formula	space group	system	measured	theory	result
cadmium chloride	P-4m2, no. 115	-	CdCl2 (phase not stated): band gap 6.7 eV (35 K, approximate, onset of interband transition above exciton peak, reflectance)	HSE06@PBE	calculated band gap 4.25 eV
Br2Mo2S	Cmcm, no. 63	neutral interstitial sulfur, pure-element reservoirs, 30-atom supercell	-	r2SCAN+D3(BJ)-ATM	formation energy 1.06 eV
PtPb	P63/mmc	-	formation enthalpy -69.39 kJ/mol (high-temperature direct synthesis calorimetry)	SevenNet-l3i5 (machine-learned potential)	formation energy -0.26 eV/atom
beta-lithium aluminide	-	(110) slab, 8.9 Å thin film	-	DFT (PBEsol)	mean distance to the nearest neighbour 2.707 Å; distance between the film's outermost nuclei 7.118 Å; shortest distance between two atoms 2.663 Å
ScInN2	P4/mmm	(110) surface, 11.5 Å film	-	DFT (PBE)	work function 3.88 eV
S4SnTi	Imma, no. 74	(110) slab, 7.5 Å thin film	-	DFT-LDA	electron affinity 5.62 eV
aluminum antimonide	-	neutral aluminum-on-antimony antisite in a sheet, 36-atom simulation cell	-	DFT (PBEsol)	work function 4.09 eV
Ti2TaVSi4	Pmm2	neutral Si-on-Ti antisite (next to 8 Si and 4 V), 32-atom cell	-	DFT (PBE)	density of states within about 0.4 eV of the Fermi level 0.592 states/eV per atom